First-principles data

Compound & Symmetry & lab value & Method & Result \\
\hline
Sc2SbSe & P-6m2, #187 & - & DFT (r2SCAN) & wavelength of the reflectance dip 480 nm; reflectance at the dip minimum 31 % \\
SeOF2 & Pca21 & volume 16.44 Å³/atom (diffraction) & r²SCAN+rVV10 & volume 15.4 Å^3/atom \\
Na7NbP4 & Pmn21, #31 & - & DFT (r2SCAN) & hole mass along the a-axis 0.69 m_0; hole mass along the b-axis 2.4 m_0; c-axis hole effective mass 4.0 m_0 \\
C2H7AgN6O & P21/c, #14 & - & r²SCAN+rVV10 & number of electrons in occupied 2p states per N atom 3.4; occupied N 2p band center relative to the valence band maximum -5.23 eV; number of electrons in occupied 1s states per H atom 0.5; occupied H 1s band center relative to the valence band maximum -6.60 eV \\